Relaxed structures from a DFT study of I on P's site in GaP (F-43m)

They can include metastable forms and reference structures, such as a clean host or a free molecule. Learned potentials proposed many of the starting structures, and made any amorphous part.

A periodic cell (Ga27IP26), relaxed in DD-RSH-CAM:
54
Lattice="-8.178 0 8.178 0 8.178 8.178 -8.178 8.178 0" pbc="T T T"
Ga -5.448 2.736 2.712
Ga -8.168 5.447 2.728
Ga -0.143 2.889 2.861
Ga -4.694 7.382 3.462
P -4.1 4.111 4.058
P -6.894 6.791 4.132
P -9.562 9.541 4.087
Ga -2.747 2.751 5.412
Ga -5.48 5.443 5.441
Ga -2.768 8.157 5.395
Ga -8.194 8.179 5.452
P -6.872 4.073 6.808
P -9.558 6.825 6.78
P -4.122 6.821 6.803
P -12.254 9.544 6.774
P -6.828 9.55 6.801
P -9.55 12.28 6.788
Ga -5.304 2.892 8.012
Ga -0.159 8.045 8
Ga -2.744 5.474 8.143
Ga -10.886 8.184 8.142
Ga -13.61 5.447 8.172
Ga -8.187 5.472 8.15
Ga -5.463 8.185 8.16
Ga -8.181 10.923 8.158
P -12.203 6.792 9.442
P -9.523 4.069 9.468
P -6.824 6.825 9.516
P -9.538 9.551 9.51
P -4.101 9.553 9.514
P -12.243 12.291 9.546
P -6.813 12.277 9.526
P -9.554 14.977 9.538
I -14.81 9.35 9.709
Ga -10.894 5.439 10.852
Ga -5.461 5.48 10.877
Ga -8.18 8.184 10.876
Ga -2.743 8.199 10.87
Ga -10.894 10.896 10.893
P -9.538 6.819 12.217
P -12.265 9.608 12.249
P -6.825 9.553 12.236
P -9.553 12.272 12.237
P -12.269 15.008 12.248
P -14.966 12.291 12.278
Ga -8.195 5.473 13.594
Ga -5.469 8.2 13.594
Ga -13.621 10.894 13.625
Ga -8.197 10.9 13.59
Ga -10.912 13.629 13.607
P -9.572 9.556 14.941
P -12.278 12.27 14.968
P -14.977 14.977 14.962
Ga -10.923 10.898 16.321
